Calculated properties

[HSE06] RbPN2 (#227): lattice constant a = 7.461 Å, density = 4.621 g/cm³, mean distance to the nearest neighbour = 1.985 Å
[r2SCAN] alpha-MgSO4, under 7.5 GPa pressure: lattice constant a = 5.125 Å, lattice constant b = 7.637 Å, lattice constant c = 6.154 Å, density = 3.319 g/cm³, mean distance to the nearest neighbour = 1.548 Å, shortest distance from S to its first shell of neighbours = 1.444 Å [experiment: MgSO4 (Cmcm): a = 5.175, b = 7.876, c = 6.495 Å (300 K, diffraction, on the paper's own axes); MgSO4 (Cmcm) at ambient pressure: density 2.93 g/cm³]
[HSE06] Cd2Mg2SSe3 (#156): lattice constant a = 4.244 Å, lattice constant c = 13.73 Å, density = 4.206 g/cm³, mean distance to the nearest neighbour = 2.560 Å
[r2SCAN] K2HfH6 (#189), +1% (0001) biaxial strain: lattice constant a = 6.381 Å, lattice constant c = 3.251 Å, density = 3.805 g/cm³, mean distance to the nearest neighbour = 2.147 Å, shortest distance from K to its first shell of neighbours = 2.674 Å, longest distance from K to its first shell of neighbours = 2.750 Å
[r2SCAN] InSnSb (P3m1): lattice constant a = 4.289 Å, lattice constant c = 5.511 Å, density = 6.719 g/cm³, mean distance to the nearest neighbour = 3.020 Å, mean distance from Sn to its 6 nearest neighbours = 3.078 Å
[r2SCAN] ordered BaSe0.75Te0.25 (#139), under uniaxial strain of +1% in the [110] direction: lattice constant a = 6.785 Å, lattice constant c = 13.48 Å, density = 4.891 g/cm³, mean distance to the nearest neighbour = 3.331 Å, shortest distance from Ba to its first shell of neighbours = 3.258 Å, longest distance from Ba to its first shell of neighbours = 3.483 Å
[HSE06] MgCdZn2Se4 (#121): lattice constant a = 5.850 Å, lattice constant c = 11.84 Å, density = 4.781 g/cm³, mean distance to the nearest neighbour = 2.516 Å, mean distance from Se to its 4 nearest neighbours = 2.545 Å
[r2SCAN] purple plague (AuAl2), -1% (111) biaxial strain: lattice constant a = 5.990 Å, density = 7.757 g/cm³, mean distance to the nearest neighbour = 2.590 Å, shortest distance from Al to its first shell of neighbours = 2.590 Å, longest distance from Al to its first shell of neighbours = 2.605 Å, strain normal to the (111) plane = 0.967 % [experiment: unstrained AuAl2 (C1 (fluorite or antifluorite type), Fm-3m): a = 5.99 Å; unstrained AuAl2 (C1, Fm-3m): density 7.5 g/cm³]
[r2SCAN] Sc3ZnAl3Ge2 (P-62m): lattice constant a = 6.808 Å, lattice constant c = 3.937 Å, density = 4.481 g/cm³, mean distance to the nearest neighbour = 2.636 Å
[r2SCAN] Ca3Se2Te (#164), under 3 GPa pressure: lattice constant a = 4.223 Å, lattice constant c = 10.38 Å, density = 4.204 g/cm³, mean distance to the nearest neighbour = 2.967 Å, shortest distance from Ca to its first shell of neighbours = 2.943 Å, longest distance from Ca to its first shell of neighbours = 3.083 Å
[r2SCAN] La5Cu (#123): lattice constant a = 3.719 Å, lattice constant c = 14.23 Å, density = 6.392 g/cm³, mean distance to the nearest neighbour = 3.415 Å, mean distance from Cu to its 8 nearest neighbours = 3.128 Å
[HSE06] BiOF (#166): lattice constant a = 3.983 Å, lattice constant c = 20.43 Å, density = 8.662 g/cm³, mean distance to the nearest neighbour = 2.302 Å [experiment: BiOF (zavaritskite, P4/nmm): density 9 g/cm³ (measured specific gravity)]